Simulation summary

formula & symmetry & case & theory & remark & result & lab value \\
\hline
fluorite-type CoSi$_{2}$ & - & (111) in-plane biaxial strain of -2.25% & PBEsol & - & calculated band gap 0.00 eV & - \\
Mn$_{3}$Cs$_{2}$GeF$_{12}$ & R$\bar{3}$m, no. 166 & - & r2SCAN & - & total magnetic moment per atom 0.28 Bohr magnetons per atom & - \\
rhombohedral TiBaO$_{3}$ & - & ε_[0001] = -1.6%, uniaxial & rigid-ion Morse (force field) & doubtful & mean atomic volume 12.7 Å³ per atom & unstrained TiBaO3 (R3m): volume = 12.84 Å³/atom (diffraction) \\
Ag$_{3}$Sb & Pm$\bar{3}$m, no. 221 & - & PBEsol & - & compression modulus 102 GPa & - \\
Ir$_{2}$Si & P6$_{3}$/mmc, no. 194 & at 5 GPa & LDA & without LO-TO splitting & maximum zone-center phonon frequency (no LO-TO splitting) 383 cm-1 & - \\
Zn$_{2}$Cd$_{2}$S$_{3}$Se & P3m1, no. 156 & ε_[0001] = +1%, uniaxial & HSE06@PBE & - & calculated E$_{g}$^dir 2.131 eV & - \\
FeCdSe$_{2}$ & Cm, no. 8 & [001], [010] shear strain component = +4.5% & SevenNet-0 (machine-learned potential) & doubtful & energy difference ΔE with respect to the unstrained lattice 1.818 meV atom⁻¹; τ 0.550 GPa & - \\
Zn$_{2}$SrP$_{2}$ & P$\bar{3}$m1, no. 164 & - & HSE06 & - & calculated band gap 1.46 eV & band gap = 1.7 eV (powder, diffuse reflectance) \\
Ni$_{3}$CoGeSi$_{3}$ & Pm, no. 6 & at 1.5 GPa & MACE-MPA-0 (machine-learned potential) & - & mean atomic volume 12.2 Å³ per atom & - \\
cubic perovskite HfPbO$_{3}$ & - & - & r2SCAN & - & mean atomic volume 14.0 Å³ per atom & HfPbO3 (Pbam): volume = 13.97 Å³/atom (diffraction) \\
AlYAs$_{2}$ & P4/mmm, no. 123 & - & WC & - & mean atomic volume 21.8 Å³ per atom & - \\
Hf2TiO6 & I4/mmm & at 4 GPa & PBE & doubtful & conduction-band effective mass 1.48 m0 & - \\
Pt$_{2}$Fe$_{9}$Ge & Cmmm, no. 65 & - & PET-OMat-S (machine-learned potential) & - & lowest optical phonon frequency at Γ (imaginary shown as negative) 44.41 cm-1 & - \\
KTlH2O2 & Amm2 & at 6 GPa & PET-OMat-S (machine-learned potential) & - & mean atomic volume 13.4 Å³ per atom & - \\
NbSeS & - & sheet & PBE & - & average distance from each atom to its closest neighbor 2.522 Å; distance between the outermost atomic planes 3.483 Å; a-axis lattice constant 5.889 Å; average distance from the Nb site to its 6 nearest neighbors 2.548 Å & - \\
SrLi$_{4}$Se$_{2}$I$_{2}$ & P4/mmm, no. 123 & ε_[110] = +1%, uniaxial & PBE & - & reciprocal of the direction-averaged inverse hole effective mass 0.691 m0 & - \\
Al$_{4}$PAs$_{3}$ & Pmm2, no. 25 & (001) in-plane biaxial strain of +3% & GW (G₀W₀@PBE) & - & calculated E$_{g}$^dir 1.712 eV & - \\
C & - & ultrathin sheet, biaxially strained in plane by -1.2% & GFN1-xTB (tight binding) & without LO-TO splitting & maximum zone-center phonon frequency (no LO-TO splitting) 1581 cm-1 & - \\
monoclinic GaInO$_{3}$ & C2/m, no. 12 & (001) in-plane biaxial strain of +0.8% & LDA & - & calculated E$_{g}$^dir 1.401 eV & unstrained GaInO3 (β-Ga2O3 type, C2/m): band gap = 3.3 eV (approximate) \\
HfBa$_{2}$O$_{4}$ & I4/mmm, no. 139 & ε_[001] = -1%, uniaxial & PET-OMat-S (machine-learned potential) & without LO-TO splitting & maximum zone-center phonon frequency (no LO-TO splitting) 539 cm-1 & - \\
AlCuRbN$_{2}$ & P$\bar{4}$m2, no. 115 & biaxially strained by +1% in the (001) plane, cell otherwise fixed & LDA & - & calculated band gap 0.00 eV & - \\
SbF$_{3}$ & Fm$\bar{3}$m, no. 225 & - & LDA & - & conduction-band effective mass 0.49 m0 & - \\
YGe$_{2}$NbO$_{8}$ & I$\bar{4}$, no. 82 & ε_[100] = +1%, uniaxial & SevenNet-l3i5 (machine-learned potential) & - & mean atomic volume 11.0 Å³ per atom & - \\
Au$_{2}$Mn & I4/mmm, no. 139 & - & PBE & - & DOS within ~0.2 eV of E$_{F}$ 0.298 states/eV per atom; ⟨v$_{F}$⟩ 8.585 10⁵ m/s; spin polarization near the Fermi level 2.21 %; largest local magnetic moment (spin contribution) 4.286 Bohr magnetons & ordered moment = 3.04 μB (tetragonal, for Mn, 290 K) \\
Cs2PbSnBr6 & Fm-3m & +1.6% uniaxial strain along [001] & revTPSS & - & conduction-band effective mass 0.19 m0 & - \\
MoTiN$_{2}$ & P$\bar{6}$m2, no. 187 & in the unit cell of HfMoN$_{2}$ & optB88-vdW & - & DOS within ~0.2 eV of E$_{F}$ 0.700 states/eV per atom; ⟨v$_{F}$⟩ 2.150 10⁵ m/s & - \\
InNaB$_{2}$C$_{2}$ & P$\bar{3}$m1, no. 164 & at 3 GPa & PBE & - & DOS within ~0.2 eV of E$_{F}$ 0.217 states/eV per atom & - \\
A15 V$_{3}$Ge & Pm$\bar{3}$n, no. 223 & - & r2SCAN & - & mean atomic volume 13.3 Å³ per atom & volume = 13.61 Å³/atom (diffraction) \\
CuPt-ordered AlGaAs$_{2}$ & - & ε_[0001] = +3.6%, uniaxial & PBE & - & mean atomic volume 24.2 Å³ per atom & - \\
MnVHf & Imma, no. 74 & ε_[001] = +1%, uniaxial & PET-OMat-S (machine-learned potential) & - & mean atomic volume 15.2 Å³ per atom & - \\
In$_{3}$Ag$_{5}$Sb$_{4}$ & Pmm2, no. 25 & [001], [010] shear strain component = +3.6% & vdW-DF & doubtful & DOS within ~0.4 eV of E$_{F}$ 0.370 states/eV per atom & - \\
beta-Si3N4 & P63/m & - & PBEsol & - & calculated E$_{g}$^dir 4.244 eV & Si3N4 (cubic spinel, Fd-3m): band gap = 4.8 eV (powder, soft X-ray absorption and emission spectroscopy) \\